DFT results

Calculations on pyrite-type GeN2 (Pa-3) (under 10 GPa) with SevenNet-l3i5 (machine-learned potential) yield a cell volume per atom of 9 Å³/atom.

With r²SCAN, we obtain for Ba2CaTaO6 (C2/m) a cell volume per atom of 15 Å³/atom.

Calculations on ZrRu2Sn (Fm-3m) (under biaxial strain of +1% in the (001) plane) with HISS yield a cell volume per atom of 16 Å³/atom.

Calculations on Pt (under biaxial strain of +2.25% in the (111) plane) with optB86b-vdW yield a cell volume per atom of 16 Å³/atom. Experimentally, unstrained Pt (Fm-3m) has a volume of 15.08 Å³/atom (diffraction).

Calculations on Ta3Mn3Ir3Al2Tl (Imm2) with r²SCAN+rVV10 yield a cell volume per atom of 15 Å³/atom.

With LDA, we obtain for CoPd5 (P-62m) a cell volume per atom of 14 Å³/atom.

Calculations on NbInPb (Cmcm) with BEEF-vdW yield a cell volume per atom of 23 Å³/atom.

Calculations on ordered Cd0.5Mg0.5S0.75Se0.25 (Pmm2) (under 3 GPa) with r²SCAN yield a cell volume per atom of 24 Å³/atom.

Calculations on RbMgAuSe2 (Cmme) with WC yield a cell volume per atom of 28 Å³/atom.

With PBEsol, we obtain for ordered LiIn0.5Al0.5Se1.5S0.5 (P1) a cell volume per atom of 23 Å³/atom.

Calculations on LiCd2GaTe4 (I-42m) (under 1.5 GPa) with HSE06 yield a cell volume per atom of 31 Å³/atom.

Calculations on ordered MgSe0.5Te0.5 (P3m1) with LDA yield a cell volume per atom of 29 Å³/atom.

With r²SCAN, we obtain for TiCr2 (Fd-3m) (-0.5% uniaxial strain along [111]) a cell volume per atom of 13 Å³/atom. Experiment gives unstrained TiCr2 (P63/mmc) a volume of 14.05 Å³/atom (diffraction).

With MACE-MPA-0 (machine-learned potential), we obtain for CuInAu2Sn2 (R3m) a cell volume per atom of 23 Å³/atom.

With MS1, we obtain for Ni2CuAl3 (Cmmm) a cell volume per atom of 12 Å³/atom.

Calculations on KNaZnS2 (C2/c) with SevenNet-0 (machine-learned potential) yield a cell volume per atom of 25 Å³/atom.